BaSiO2S [P4/mmm], at 10 GPa by GGA-PBE → cell volume per atom 13.6 Å³ per atom
ordered In0.5Ga0.5AlSe3 [R3, rhombohedral] by GGA-PBEsol → cell volume per atom 21.8 Å³ per atom
LiNbO3-type TiFeO3, (0001) in-plane biaxial strain of +0.5% by GGA-PBE → cell volume per atom 10.5 Å³ per atom; vs measured: unstrained TiFeO3 (R-3): volume 10.53 Å³/atom (diffraction)
Rb2 Se3 [Cmc21, orthorhombic] by GGA-PBEsol → cell volume per atom 32.2 Å³ per atom; vs measured: volume 34.02 Å³/atom (diffraction)
ScSe [P63mc] by DFT-LDA → cell volume per atom 25.3 Å³ per atom; vs measured: ScSe (Fm-3m): volume 20.09 Å³/atom (diffraction)
Mg1 O2 Sn1 [P4mm, tetragonal], 1 GPa by PET-OMat-S+D3(BJ) (machine-learned potential) → cell volume per atom 16.0 Å³ per atom
Ga1 Na1 Se2 [P-6m2, hexagonal] by PBE+D3(BJ) (remark: doubtful) → cell volume per atom 26.8 Å³ per atom
Pt2Ni2GeSi3 [Pm] by MS2 → cell volume per atom 13.6 Å³ per atom